Calculated properties

| compound | symmetry | system | theory | remark | result | measured |
|---|---|---|---|---|---|---|
| trigonal Al6As5P (10-10) | P31m, trigonal | 18.1 Å slab | WC | doubtful: it includes the strain energy of another functional's geometry | surface formation energy 0.78 J/m² | - |
| tetragonal SnO2 (100) | P42/nmc, tetragonal | 7.2 Å slab | HSE06 | - | calculated direct band gap 1.767 eV | bulk SnO2 (P42/mnm): band gap 3.6 eV (300 K, optical) |
| orthorhombic Ga3Sb2P (010) | Imm2, orthorhombic | 18.7 Å slab | PBE | - | calculated direct band gap 0.391 eV | - |
| ScGaN2 | P3m1 | (11-20) surface, 6.8 Å film | PBEsol | - | calculated energy gap 2.03 eV | - |
| triclinic Cu2Al3 | P-1, triclinic | neutral aluminum on the copper site (Al_Cu), 35-site supercell, μ_Cu at the Cu-rich limit | r2SCAN | doubtful: it includes the strain energy of another functional's geometry | ΔE_f 0.66 eV | - |
| monoclinic Ga3Al3P2As4 | Cm, monoclinic | - | PBE | - | ΔE_f -0.45 eV/atom | - |
| monoclinic SnSTe | Pm, monoclinic | - | PET-OMAD-S (machine-learned potential) | doubtful: it includes the strain energy of another functional's geometry | ΔE_f -0.23 eV/atom | - |
| Ge6Si | C2/m | neutral Ge vacancy (site 1 of 6), 42-atom cell | PBE | - | calculated HOMO-LUMO gap 0.000 eV | - |
| tetragonal AgCuIn4 (100) | I422, tetragonal | 10.2 Å slab | PBE | - | workfunction 3.73 eV | - |
| tetragonal SnPb5O8 | P42212, tetragonal | - | MACE-MPA-0 (machine-learned potential) | - | arithmetic mean of the Voigt and Reuss shear moduli 15.32 GPa; isotropic Young's modulus in the Voigt–Reuss–Hill (VRH) scheme 41.24 GPa; Γ-point frequency of the computational cell's topmost phonon branch 542.8 cm^-1; ΔE_mix vs. P42/mbc Pb3O4 and P42/mbc Sn3O4 -99.39 meV/atom; Poisson's ratio (Hill) 0.346 | - |
| orthorhombic Re2AlB2 (110) | Cmmm, orthorhombic | 11.7 Å slab | LDA | - | workfunction 5.13 eV | - |
| cubic ordered Hf0.25Ti0.75N | Pm-3m, cubic | - | PBEsol | doubtful | ΔE_mix vs. Fm-3m HfN and Fm-3m TiN 36.58 meV/atom | - |
| rhombohedral LaOF (0001) | - | 20.1 Å slab | PBEsol+D3(BJ) | - | surface formation energy 1.31 J/m² | - |
| orthorhombic Fe2CoPt | Immm, orthorhombic | - | LDA | - | N(E) within ~0.2 eV of E_F 1.086 states/eV per atom; average electron speed at the Fermi level 2.580 10⁵ m/s; spin polarization near E_F -67.36 %; largest atomic spin magnetic moment 2.717 Bohr magnetons | - |
| tetragonal Fe2CoNi | P4/mmm, tetragonal | - | LDA | - | N(E) within ~0.4 eV of E_F 1.257 states/eV per atom; spin polarization near E_F -4.91 %; largest atomic spin magnetic moment 2.274 Bohr magnetons | - |
| TiMoS4 | P-6m2 | P substituting for S (next to 3 Mo), 1 in 16 | LDA | - | N(E) within ~0.4 eV of E_F 0.366 states/eV per atom | - |
| WSSe | - | Bi substituting for S in a sheet, 1 in 12 | PBE | doubtful | net μ_spin per cell 1 Bohr magnetons | - |
| orthorhombic InBr | Cmcm, orthorhombic | tellurium replacing bromine (Te_Br), 1/12 substitution | PET-OMat-S (machine-learned potential) | doubtful: it includes the strain energy of another functional's geometry | substitution energy 1.53 eV | - |
| schiavinatoite (BNbO4) | - | (110) surface plane, 8.7 Å slab | LDA | - | calculated energy gap 2.77 eV | - |
| hexagonal ordered TaAs0.5P0.5 (11-20) | P-6m2, hexagonal | 5.0 Å slab | r2SCAN+SOC | - | workfunction 4.49 eV | - |
| tetragonal Hf2Ga (101) | I4/mcm, tetragonal | 4.2 Å slab | PBEsol | doubtful: it includes the strain energy of another functional's geometry | surface formation energy 1.98 J/m² | - |
| trigonal Rb2Bi2Al2O7 | P-3m1, trigonal | - | PBE | - | cell volume per atom 19.6 Å3/atom | - |
| ordered Mo0.75W0.25Se1.5Te0.5 | - | two-dimensional structure | r2SCAN | - | orientationally averaged effective hole mass (harmonic average) 0.582 m_0; mixing energy relative to isostructural W2Se3Te and Mo2Se3Te sheets -2.634 meV/atom | - |
| monoclinic FeCo2Ni5 | Pm, monoclinic | - | PBEsol | - | average nearest-neighbor distance around Ni (CN = 12) 2.455 Å | - |